DFT results

Formula  Space group  Functional  Remark  Formation energy [eV per atom]  measured
wolframite-type gallium tantalate  -  MACE-MPA-0 (machine-learned potential)  -  -2.6  -
LiF  Fm-3m  SevenNet-0 (machine-learned potential)  -  -2.9  formation enthalpy -616 kJ/mol (298 K)
Fe2CoNi  Imm2, orthorhombic  PBE  -  0.0  -
lithium bismuthate  R-3c, rhombohedral  PBE  doubtful: it includes the strain energy of another functional's geometry  -1.2  -
Mo4Co3Ni5Sn4  P-43m  PBE  -  0.1  -
Sc3Ga3WO12  R3, rhombohedral  revTPSS  -  -2.5  -
HfTiGe2Si2  F222  r2SCAN  -  -0.4  -
K6NBr3  Fm-3m, cubic  PBEsol  -  -0.9  -
Pb2ZrSnO6  Cm, monoclinic  PBEsol  -  -2.0  -
magnesium niobate  P4_2/mnm, tetragonal  PBEsol  doubtful: it includes the strain energy of another functional's geometry  -2.8  MgNb2O6 (Pbcn): formation enthalpy -2576 kJ/mol (powder, DSC heat of reaction of MgO with Nb2O5)
Mn2FeCo  Pmmm, orthorhombic  SevenNet-l3i5 (machine-learned potential)  doubtful: it relaxed to a cell whose proportions differ from the given one's by over 8%  0.1  -
CrWN2  P-6m2, hexagonal  SCAN  not the ground state; doubtful: it includes the strain energy of another functional's geometry  -0.3  -